With DFT-LDA, we obtain for Ag2SnS2Se (Cmc21) (remark: doubtful: the gap is so narrow that the bands may be crossed or inverted) a calculated energy band gap of 0.06 eV.

Calculations on NiW2B2(010) surface (No. 71) (9.1 Å film) with r²SCAN yield a calculated energy band gap of 0.00 eV.

With HSE, we obtain for MgZn2S3 (Imm2) a calculated energy band gap of 3.65 eV.

With BLYP, we obtain for La4CSe3(110) surface (No. 13) (10.7 Å film) a calculated energy band gap of 0.00 eV.

With HSE, we obtain for InCuS2 (No. 33) a calculated energy band gap of 1.34 eV. In experiments on InCuS2 (chalcopyrite, I-42d), the band gap is 1.53 eV (single crystal, 300 K, spectroscopic ellipsometry).

Calculations on ordered Ga0.5In0.5As(110) surface (No. 26) (10.7 Å film) with sX-LDA yield a calculated energy band gap of 1.14 eV. Experiment gives Ga0.5In0.5As (alloy, F-43m) a band gap of 0.72 eV (polycrystal, 300 K, direct, n = 5e16 to 2.5e18 cm-3, photoconductivity).

With HISS, we obtain for GaYGe(11-20) surface (No. 156) (4.1 Å film) a calculated energy band gap of 0.00 eV.

Calculations on the (11-20) surface of TiCrC (R3m) (5.9 Å film) with DFT-LDA yield a calculated energy band gap of 0.00 eV.

With HSE, we obtain for Pt3B2 (No. 167) a calculated energy band gap of 0.00 eV.

Calculations on a (0001) slab of Fe6MgGe4 (about 13 Å thick (on the ordered crystal's own axes), with Sn for the outermost Ge) with HSE yield a calculated energy band gap of 0.00 eV.

Calculations on a (001) slab of MoTa3 (about 11 Å thick ({332} on the underlying cubic axes), with Hf for the outermost Ta) with HSE yield a calculated energy band gap of 0.00 eV.

Calculations on ZnBaO2 (No. 152) with r2SCANh yield a calculated energy band gap of 3.70 eV.

Calculations on ordered SnSe0.25Te0.75 (No. 13) with r²SCAN yield a calculated energy band gap of 0.00 eV.

Calculations on PdIrCoY4 (No. 10) with DFT-LDA yield a calculated energy band gap of 0.00 eV.

Calculations on FeC6Sn2N6 (P-3) with revTPSS yield a calculated energy band gap of 3.58 eV.

Calculations on Sn3In3Au3Pd (No. 156) with GGA-PBEsol yield a calculated energy band gap of 0.00 eV.